Experimentally, CaO4Sc2 (Pnma) has a volume of 12.20 Å³/atom (diffraction).
Q: What does r²SCAN give for cubic CaO4Sc2 [Fd-3m]?
A: The cell volume per atom is 13.3 Å^3/atom.

Q: What does r²SCAN give for LiNdTi2O6 [Pmc21]?
A: The compression modulus is 142 GPa.

Task: estimate the r²SCAN+rVV10 result for Cu2InBSe4 [I-4].
Answer: lattice thermal conductivity along the most conductive direction at 300 K (BTE, r2SCAN) 3.74 W m⁻¹ K⁻¹

Q: What does r²SCAN give for the (110) cubic AlCrFe2 surface [F-43m]?
A: The E_vac − EF is 4.76 eV.

Task: estimate the r²SCAN result for Ti4CO [Imma].
Answer: D_calc 4.83 g/cm3, formation energy ΔEcp relative to the most competing phases 79 meV atom⁻¹, cohesive energy of the solid 6.17 eV atom⁻¹ and N(EF) 0.59 per eV per atom

Q: What does Ziman's formula (on r²SCAN's electron-phonon coupling, with PBEsol's spin-orbit correction) give for HfBeSi [P63/mmc]?
A: The relative increase in electron-phonon resistivity with temperature at 300 K in r²SCAN (spin-orbit correction included, if any) is 0.426 % per K.

Q: What does r²SCAN, for one domain at 0 K give for Al3CrO6 [R3]?
A: The magnitude of the longitudinal piezoelectric coefficient d33 along c is 0.2 pC/N.

Q: What does PBE0 give for monoclinic F7PbTa [P21/m]?
A: The theoretical bandgap energy is 7.75 eV.

Experiment gives MoSi2 (I4/mmm) a work function of 4.5 eV.
Q: What does r²SCAN+rVV10 give for the (001) α-MoSi2 surface?
A: The E_vac − EF is 4.63 eV.

Q: What does Boltzmann equation in PET-MAD, on a structure that the potential relaxed and DFT didn't give for orthorhombic Ca2CdS2Se [Cmcm] (temperature: 300)?
A: The directionally averaged lattice contribution to the thermal conductivity at 300 K (MLFF + BTE) is 4.33 W m⁻¹ K⁻¹, the largest eigenvalue of the κl tensor at 300 K (MLIP + BTE) is 8.65 W m⁻¹ K⁻¹, the min. principal κL (300 K, BTE, MLIP) is 2.16 W m⁻¹ K⁻¹, the highest-to-lowest directional ratio of lattice thermal conductivity κl at 300 K obtained by solving the BTE with a machine learning potential (MLP) is 4.02, the mean lattice contribution to the thermal conductivity at 300 K with all elements monoisotopic (Boltzmann equation, machine-learnt potential) is 4.37 W m⁻¹ K⁻¹ and the average phonon broadening relative to mode frequency at 300 K from the BTE with a machine-learning force field is 2.39 %.

Q: What does r²SCAN give for the (100) orthorhombic BaTe3Zr surface [Pnma] (remark: perhaps lowered by a distortion)?
A: The γ_surf is 0.40 J/m2.

Task: estimate the r²SCAN+U with independent particles and r²SCAN+U's gap result for trigonal Co2O8P2Sr [P-3] (gap: own, wavelength: 589, thickness: 500).
Answer: polarization-dependent absorption edge shift 0.21 eV, absorption coefficient at 589 nm 0.00 per μm, theoretical maximum solar cell efficiency for a film 500 nm thick 0.0 %, independent-particle electronic dielectric constant 2.75 and Abbe value 38.5

Q: What does self-consistent phonons (a learned potential corrected by r²SCAN, on DFT's structure as the potential relaxed it when warm) give for triclinic AsAu2CuO4 [P1] (remark: relaxed again to an a axis 8% shorter than its try's)?
A: The temperature above which the structure is dynamically stable by SCPH with a machine-learning potential corrected to r2SCAN is 0.0 K, the degree of anharmonicity σ at 300 K from SCPH with a machine-learned potential corrected to r2SCAN, neglecting zero-point vibrations is 0.26, the static ω of the softest cell-doubling phonon (T = 300 K, SCPH, r²SCAN-corrected ML potential) is 22 cm-1, the lowest static optical phonon frequency at Γ (SCPH, r²SCAN-corrected potential, 300 K) is 51 cm-1, the lowest optical phonon frequency at q = 0 in the static limit, if the mode is polar, at 300 K from SCPH with a machine-learned potential corrected to r2SCAN is 51 cm-1 and the minimum static SCPH frequency in the supercell at 300 K with a machine-learned potential corrected to r2SCAN is 19 cm-1.

Q: What does r²SCAN+rVV10 give for h-InO3Y?
A: The theoretical Kane energy at the minimum direct band gap is 2.80 eV.

Q: What does PBEsol, with HSE06's band energies give for tetragonal ordered ZnTe0.5S0.5 [I-42d]?
A: The electron weighted mobility μw (mobility × DOS mass^(3/2)) is 46 cm2/V·s and the μe ∥ c in a uniaxial crystal is 770 cm2/V·s.

Q: What does r²SCAN give for monoclinic CaS8V4 [Cm] (remark: the magnetic order is undecided)?
A: The net magnetic moment μ is 0.46 μB/atom.